DFT results

When KAg2PCl6 (#146) is calculated with HSE06+D3, the calculated direct band gap is 3.963 eV.
When Ca2TiO4 (#91) (+1.5% uniaxial strain along [001], other dimensions held) is calculated with HSE, the calculated direct band gap is 4.913 eV, the ΔE vs. the undeformed cell is 0.890 meV per atom and the stress along the uniaxial loading direction (positive for tension) is 1.861 GPa.
We ran M05-2X on In3GaP3As (#156) and found that its calculated direct band gap is 3.003 eV.
When NaLiSc2S4 (P3m1) (at 8 GPa) is calculated with SCAN, the calculated direct band gap is 2.657 eV.
We ran LC-ωPBE on LiHF2 (#166) and found that its calculated direct band gap is 16.32 eV.
We ran HSE06@PBE on a two-dimensional structure of SnS2 (+2% biaxial strain in its plane) and found that its calculated direct band gap is 2.672 eV.
When Au2AlGaSSe3 (#1) is calculated with evGW0@r²SCAN, the calculated direct band gap is 2.777 eV.
In the lab, unstrained ZnV2O6 (C2/m) shows a smallest direct gap of 2.6 eV (powder, diffuse reflectance). When ZnV2O6 (#5) (-3% uniaxial strain along [100], other dimensions held) is calculated with HSE, the calculated direct band gap is 4.193 eV.